First-principles data

crystal  space group  system  theory  remark  volume [Å³/atom]  observed
Zn2CdCaSe4  Pmm2, orthorhombic  -  r²SCAN  -  27.0  -
anti-CdCl2-type Y2C  -  -0.8% biaxial strain in the (0001) plane  optB88-vdW  -  22.4  unstrained Y2C (R-3m): volume = 22.71 Å³/atom (diffraction)
Ag2PdY3  P4/mmm, tetragonal  -  r2SCAN+SOC  -  23.0  -
Al5C3N  P63mc, hexagonal  +2% biaxial strain in the (0001) plane  PET-MAD-S 1.6+D3(BJ) (machine-learned potential)  -  11.6  unstrained Al5C3N (P63mc): volume = 11.22 Å³/atom (diffraction)
Ru7Rh  Fmm2  -  GFN1-xTB (tight binding)  -  14.1  -
MgB2SeS3  Cm, monoclinic  -  r²SCAN  -  18.2  -
monoclinic ScOF  P21/c  -  GGA-PBEsol  -  11.3  volume = 11.46 Å³/atom (diffraction)
MnGeO3  Pmma, orthorhombic  -  rVV10  not the ground state  12.6  MnGeO3 (Pbca): volume = 12.20 Å³/atom (diffraction)
LiLuSTe  P3m1  -  MACE-MPA-0 (machine-learned potential)  -  26.1  -
Ir2TaScCa  I-4m2, tetragonal  -  OFR2  -  20.6  -
SnAuCu  P4/nmm, tetragonal  -  r2SCAN+rVV10  -  19.2  -
CuGeSbTe  R3m, rhombohedral  -  r²SCAN  -  27.2  -
ordered Ru3Zn2Si0.5Ge0.5  C2/m, monoclinic  -  SevenNet-l3i5 (machine-learned potential)  -  13.9  -
La4As  Pm-3m  -  r²SCAN  -  40.1  -
MnKSe2  I-4m2, tetragonal  -  DFT-LDA  -  24.3  -
IrPtLaP2  I-4m2, tetragonal  -  vdW-DF2  -  20.1  -
pyrochlore Ti2Lu2O7  -  at 1.5 GPa  r²SCAN  -  11.3  -
W2TaB6  R-3m, rhombohedral  -0.5% uniaxial strain along [11-20]  r²SCAN  -  8.9  -
ordered In0.5Ga0.5P0.5As0.5  Pmn21, orthorhombic  -  GGA-PBEsol  -  23.9  -
ordered Ta0.5Nb0.5Mo4  Cmmm, orthorhombic  -  r²SCAN  -  16.1  -
TaBiSrBaO6  Cm, monoclinic  -  LC-ωPBE+SOC  -  15.3  -
Al6P5As  P3m1, trigonal  -  MS2  -  20.8  -
ordered Rb0.5K0.5BrF  Cmcm, orthorhombic  -  r²SCAN  -  25.4  -
ordered Ta0.5Nb0.5  P21/m, monoclinic  -  r²SCAN  -  18.0  -
Zr4Lu  I4/m, tetragonal  -  r²SCAN  -  24.2  -
MnNa2GeS4  I-4, tetragonal  -  r2SCAN+rVV10  -  22.9  -
AlCuPt2  P4/mmm, tetragonal  -  EAM (force field)  doubtful: it relaxed to a cell whose proportions differ from the given one's by over 8%  14.0  -
rock-salt GaTe  -  +0.75% biaxial strain in the (001) plane  PET-MAD-S 1.6 (machine-learned potential)  -  25.4  unstrained GaTe (C2/m): volume = 29.94 Å³/atom (diffraction)
HfZn3Mg3O8  C2/m, monoclinic  -  r2SCAN+D3(BJ)  -  10.4  -
Si2GeSn  Fmm2  +0.5% uniaxial strain along [001]  HSE  -  25.4  -
2H-AlAgO2  -  -  AM05  -  11.0  volume = 11.09 Å³/atom (diffraction)
Cr3VB2  Fmm2, orthorhombic  -0.8% uniaxial strain along [001]  DFT-LDA  -  9.1  -